Calculated properties

r2SCAN+rVV10 gives HgZnSe$_{2}$ (P$\bar{4}$m2, tetragonal) (remark: without LO-TO splitting) a highest Γ-point phonon frequency of 206 cm^-1.

DFT (r2SCAN) gives BaPd(SO$_{4}$)$_{2}$ (C2/m, monoclinic) (remark: without LO-TO splitting) a highest Γ-point phonon frequency of 1244 cm^-1.

DFT (r2SCAN) predicts that Ba$_{2}$CaB$_{6}$O$_{12}$ (R$\bar{3}$c, rhombohedral) (remark: without LO-TO splitting) has a highest Γ-point phonon frequency of 1540 cm^-1.

r2SCAN+rVV10 predicts that C14H18O12S2Zn (P-1) (remark: without LO-TO splitting) has a highest Γ-point phonon frequency of 3687 cm^-1.

r2SCAN+U gives Ti$_{4}$O$_{7}$ (P1, triclinic) (remark: without LO-TO splitting) a highest Γ-point phonon frequency of 759 cm^-1.

r2SCAN+rVV10 gives GdSI (Pmmn, orthorhombic) (remark: without LO-TO splitting) a highest Γ-point phonon frequency of 299 cm^-1.

DFT (r2SCAN) predicts that Cs3YF6 (I4/mmm) (remark: has imaginary modes; without LO-TO splitting) has a highest Γ-point phonon frequency of 485 cm^-1.

DFT (r2SCAN) predicts that BaSrF$_{2}$ (R$\bar{3}$m, rhombohedral) (remark: without LO-TO splitting) has a highest Γ-point phonon frequency of 282 cm^-1.

DFT (r2SCAN) gives Na$_{2}$Ga$_{2}$GeS$_{6}$ (Fdd2, orthorhombic) (remark: without LO-TO splitting) a highest Γ-point phonon frequency of 414 cm^-1.

DFT (r2SCAN) gives SrLaON (Pmma, orthorhombic) (remark: without LO-TO splitting) a highest Γ-point phonon frequency of 492 cm^-1.

r2SCAN+rVV10 predicts that La2YIn3Te6 (C2/m) (remark: without LO-TO splitting) has a highest Γ-point phonon frequency of 157 cm^-1.

DFT (r2SCAN) gives CaSnO3 (P21/c) (remark: without LO-TO splitting) a highest Γ-point phonon frequency of 685 cm^-1.

DFT (r2SCAN) gives BaAg2VSeS3 (P1) (remark: without LO-TO splitting) a highest Γ-point phonon frequency of 428 cm^-1.

r2SCAN+rVV10 predicts that Bi$_{4}$GeSe$_{7}$ (P$\bar{3}$m1, trigonal) (remark: has imaginary modes; without LO-TO splitting) has a highest Γ-point phonon frequency of 186 cm^-1.

DFT (r2SCAN) predicts that BP (R$\bar{3}$m, rhombohedral) (remark: without LO-TO splitting) has a highest Γ-point phonon frequency of 842 cm^-1. Experimentally, BP (zinc blende, F-43m) has a highest zone-centre phonon of 794 cm⁻¹ (300 K, Raman scattering).

DFT (r2SCAN) gives Rb$_{2}$Ca$_{2}$Si$_{3}$O$_{9}$ (Pc, monoclinic) (remark: without LO-TO splitting) a highest Γ-point phonon frequency of 1069 cm^-1.

DFT (r2SCAN) gives Ag$_{3}$Sc(PO$_{4}$)$_{2}$ (C2/m, monoclinic) (remark: has imaginary modes; without LO-TO splitting) a highest Γ-point phonon frequency of 1105 cm^-1.

r2SCAN+U+rVV10 predicts that CsMn$_{4}$Cl$_{9}$ (I4$_{1}$/a, tetragonal) (remark: without LO-TO splitting) has a highest Γ-point phonon frequency of 274 cm^-1.

DFT (r2SCAN) gives Ta2Co (I4/mcm) (remark: without LO-TO splitting) a highest Γ-point phonon frequency of 327 cm^-1.

r2SCAN+rVV10 predicts that YVSe$_{4}$ (P$\bar{1}$, triclinic) (remark: without LO-TO splitting) has a highest Γ-point phonon frequency of 418 cm^-1.

r2SCAN+rVV10 gives C5H8F4N2O (C2/c) (remark: without LO-TO splitting) a highest Γ-point phonon frequency of 3105 cm^-1.

DFT (r2SCAN) gives BaSnF6 (R-3) (remark: without LO-TO splitting) a highest Γ-point phonon frequency of 575 cm^-1.

DFT (r2SCAN) gives BaGeN2 (Cmce) (remark: without LO-TO splitting) a highest Γ-point phonon frequency of 882 cm^-1.

r2SCAN+rVV10 predicts that TiGeSe$_{4}$ (Cmc2$_{1}$, orthorhombic) (remark: without LO-TO splitting) has a highest Γ-point phonon frequency of 333 cm^-1.